Computed values

r2SCANh run on stannite Cu2HgGeS4 finished: atomic volume = 19.8 Å3/atom [measured: volume 19.84 Å³/atom (diffraction)]
DFT (r2SCAN) run on CsGdRu4Si4 (P4/mmm, #123) finished: enthalpy of formation = -0.60 eV atom⁻¹
DFT (r2SCAN) run on LaThB4C2 (R-3m) finished: bulk elastic modulus = 163 GPa
r2SCAN+rVV10 run on Cs4PtTe (Pmn21, #31) finished: enthalpy of formation = -0.66 eV atom⁻¹
r2SCAN+rVV10 run on MoIn31Sn16SbTe15 (P1, #1) finished: maximum atomic magnetic moment μ_max = 1.65 μB, magnetic polarization J = 0.00 T, min(E_non-FM) − E_FM = -6 meV per magnetic atom
RPBE run on Ni2ZrSn (Fm-3m), (110) surface finished: C adsorption energy (RPBE) = 1.53 eV, O adsorption energy (RPBE) = -1.64 eV, RPBE adsorption energy of C relative to that of O = 3.18 eV
DFT (r2SCAN) run on Ti3Co4Cu (R-3m, #166) finished: Fermi velocity (RMS average) = 3.36 10⁵ m/s, intraband plasma frequency for a-axis polarisation = 3.17 eV, ω_p,b = 3.17 eV, intraband plasma frequency for c-axis polarisation = 3.04 eV
PBE0 run on LiBa23Sr6O30 (P1, #1) finished: crystallographic density D_x = 5.72 g/cm^3, energy above the lowest-energy combination of other phases = 48 meV atom⁻¹
DFT (r2SCAN) run on Cs2Zr9Ir12Al5Sb2 (P-4m2, #115) finished: enthalpy of formation = -0.87 eV atom⁻¹
hybrid DFT (HSE06) run on AcAsS (C2/m, #12) finished: computed minimum direct band gap = 0.99 eV, computed band-gap energy (incl. SOC) = 0.96 eV
DFT (r2SCAN) run on NiIr2Sn3 (Cmmm) finished: bulk elastic modulus = 158 GPa
DFT (r2SCAN) run on HfSn2O4 (P42/mbc, #135) finished: atomic volume = 17.2 Å3/atom
hybrid DFT (HSE06) run on Cd16Ga16O15N16Te (P1, #1) finished: total magnetic moment per atom = 0.00 μB/atom
hybrid DFT (HSE06) run on BiP7 (P213, #198) finished: atomic volume = 31.6 Å3/atom
HSEsol run on Mg26SiSe27 (F-43m, #216) finished: computed band-gap energy (incl. SOC) = 1.51 eV, crystallographic density D_x = 3.30 g/cm^3, energy above the lowest-energy combination of other phases = 71 meV atom⁻¹
DFT (r2SCAN) run on Ti4Nb2InB10S2 (P-6m2, #187) finished: weighted surface energy γ̄ (Wulff shape) = 0.80 J/m², area fraction of the dominant facet family in the Wulff shape = 78 %, ECS flatness = 7.46, elongation ratio of the Wulff shape = 1, energy of formation of a 5 nm nanocrystal = -0.894 eV atom⁻¹
DFT (r2SCAN) run on Mg25Al2O28 (C2/m, #12) finished: modulus of elasticity in shear = 129 GPa, Young's modulus (Y) = 309 GPa
DFT (r2SCAN) run on Na8TiAs4 (Fd-3m, #227) finished: computed bandgap = 1.58 eV
DFT (r2SCAN) run on La5CTe4 (I4/m, #87), (001) slab finished: r2SCAN E_ads(NH3, molecular) = -0.85 eV
r2SCAN+rVV10 run on TlInSe2 (C2/c, #15) finished: enthalpy of formation = -0.64 eV atom⁻¹
DFT (r2SCAN) run on Lu7TiPt16Cu8 (P4/mmm, #123) finished: total magnetic moment per atom = 0.00 μB/atom
hybrid DFT (HSE06) run on Zn11Ni9Al2O22(OH)2 (C2/m, #12) finished: computed bandgap = 3.05 eV
DFT (PBEsol) run on Pt6ZnGa5 (P-62m) finished: crystallographic density D_x = 13.22 g/cm^3, energy above the lowest-energy combination of other phases = 60 meV atom⁻¹, DOS(E_F) = 0.30 per eV per atom
DFT (r2SCAN) run on Ge2Sb2O9 (C2/c, #15) finished: modulus of elasticity in shear = 111 GPa, Young's modulus (Y) = 277 GPa
r2SCAN+rVV10 run on AgMg3Pd(PO4)3 (Imma, #74) finished: modulus of elasticity in shear = 63 GPa, Young's modulus (Y) = 160 GPa
DFT (r2SCAN) run on HfTeO5 (P-1, #2) finished: atomic volume = 12.1 Å3/atom
DFT (r2SCAN) run on TlIn5Hf2(BO3)8 (R-3, #148), neutral v_O center, oxygen chemical potential at its upper limit finished: ΔE_f = 5.93 eV
DFT (r2SCAN) run on Sr8Hf3Ge5O24 (I41/a, #88), (001) slab finished: surface energy per unit area = 1.33 J/m²
PBE0 run on RbSbO3 (R-3) finished: enthalpy of formation = -1.59 eV atom⁻¹
r2SCAN+rVV10 run on PdSiSe3 (P4/mnc, #128) finished: atomic volume = 24.1 Å3/atom
DFT (r2SCAN) run on Mn3Pd (Pm-3n, #223) finished: enthalpy of formation = -0.25 eV atom⁻¹
r2SCAN+U run on Mg4NbV4P15O48 (P1) finished: bulk elastic modulus = 64 GPa